At the PBEsol+D3 level, N in P42/mnm shows a calculated smallest direct gap of 6.912 eV. In experiments on N2 (Pa-3), the optical gap is 8.5 eV (film, 6 K, VUV absorption).

According to r2SCAN+D3(BJ), C26H34N4 in P-1, triclinic (3 GPa) (remark: doubtful: the cell isn't fully relaxed) has a volume of 6.9 Å³ per atom. When C26H34N4 (P-1) at ambient pressure is measured, the volume is 8.30 Å³/atom (173 K, diffraction).

According to AFQMC, MgSO in Imm2 has a cohesive energy of 3.851 eV/atom.

According to PET-OMat-S (machine-learned potential), Mg2Pb4Se5Te in P-3m1, trigonal (fixed Pb4Cd2Se5Te cell) has a bulk modulus of 42 GPa.

According to GGA-PBEsol, K2SeF2Cl4 in I4/mmm, tetragonal has a volume of 23.6 Å³ per atom.

According to GGA-PBEsol, Sn5Se2Te3 in Immm, orthorhombic has a formation energy of -0.34 eV per atom.

According to r²SCAN, Sr3Cr2C8 in R-3m has a volume of 14.8 Å³ per atom.

According to r²SCAN, MgPb2SnTe4 in P2/m has a formation energy of -0.55 eV per atom.

According to TM, C14H14N4O6 in P-1 (at 1.5 GPa) (remark: doubtful) has a mean electron effective mass of 3.65 electron masses.

At the LDA level, BiCoCa2O6 in C2/m, monoclinic shows a volume of 11.7 Å³ per atom.

At the GGA-PBEsol level, TiHf2O in Cc, monoclinic shows a density of states within about 0.2 eV of the Fermi level of 0.426 states/eV per atom, a shear modulus (Hill average) of 68.86 GPa, a Young's modulus (Hill average) of 180.4 GPa, a Poisson's ratio (Hill average) of 0.310, a longitudinal speed of sound in a polycrystal of 4.729 km/s and a transverse speed of sound in a polycrystal of 2.483 km/s.

At the GGA-PBEsol level, B4BiAsSb2 in Amm2, orthorhombic ((001) plane strained biaxially by +0.8%) shows an onset of strong absorption (10 per μm) of 2.482 eV, a reflectance at 589 nm of 37.88 %, a refractive index at 589 nm of 4.198, an extinction coefficient at 589 nm of 0.099, a refractive index at 193 nm of 1.412 and an extinction coefficient at 193 nm of 3.208.

At the HSE level, Sr3NiO4 in Pm-3m (remark: not the ground state) shows a formation energy of -2.19 eV per atom.

At the PET-OMat-S (machine-learned potential) level, Sn2Ge3Se2Te3 in R-3m, rhombohedral shows a shear modulus (Hill average) of 26.26 GPa, a Young's modulus (Hill average) of 66.10 GPa, an elastic constant C11 of 76.97 GPa, an elastic constant C12 of 23.78 GPa, an elastic constant C13 of 35.42 GPa and an elastic constant C33 of 67.89 GPa.

At the TASK level, Al2In2B3N7 in Imm2, orthorhombic (remark: doubtful) shows a hole mass (harmonic mean over directions) of 0.769 m_e.

At the MS0 level, Fe3Mg2Ge in R-3m, rhombohedral shows a net magnetic moment of 1.00 μB per atom.

According to EAM (force field), Mo9Ta3W4 in Pm-3m, cubic ((110) plane strained biaxially by +0.8%) has an energy relative to the unstrained cell of 2.781 meV/atom and a mean in-plane stress, positive in tension of 3.415 GPa.

According to HISS, BaMgPb in P4/nmm has a density of states within about 0.2 eV of the Fermi level of 0.071 states/eV per atom, a shear modulus (Hill average) of 22.25 GPa, a Young's modulus (Hill average) of 53.89 GPa, an elastic constant C11 of 67.24 GPa, an elastic constant C12 of 12.16 GPa and an elastic constant C13 of 18.97 GPa.

According to r²SCAN, Ga4BP5 in I-4m2, tetragonal has a lattice constant a of 3.705 Å, a lattice constant c of 26.78 Å, a density of 4.017 g/cm³ and a mean distance to the nearest neighbour of 2.267 Å.

At the WC level, TeS in P1, triclinic shows a calculated smallest direct gap of 0.682 eV.

According to r²SCAN, Pb2KCsAs2 in P3m1, trigonal has a volume of 35.8 Å³ per atom.

According to r²SCAN, FeCoPb in P63/mmc has a density of 11.39 g/cm³, a mean distance to the nearest neighbour of 2.624 Å, a lattice constant a of 4.493 Å, a lattice constant c of 5.371 Å and a mean distance from the Pb site to its 11 nearest neighbours of 2.789 Å.

At the r²SCAN level, cesium titanium iodide double perovskite shows a lowest optical phonon at the zone centre (negative if imaginary) of 21.43 cm⁻¹ and a birefringence (extraordinary less ordinary index) of 0.000.

At the PBEsol+DMFT level, C12H12Br4CuN2 in P-1, triclinic (4 GPa) shows a largest lasting moment of a d shell in the paramagnet of 0.185 μB and a largest instantaneous moment of a d shell of 0.544 μB.